ScRhSi2 (Pnma): calculated and measured properties

Volume
- measured: 15.06 Å³/atom (diffraction)
- calculated, r²SCAN: 15.11 Å³/atom
- calculated, r2SCAN+rVV10: 15.01 Å³/atom
- calculated, GGA-PBE: 15.31 Å³/atom

Density
- measured: 5.62 g/cm³ (ordered YZn3 type, from lattice constants, X-ray diffraction)
- calculated, r²SCAN: 5.61 g/cm³
- calculated, r2SCAN+rVV10: 5.64 g/cm³
- calculated, GGA-PBE: 5.53 g/cm³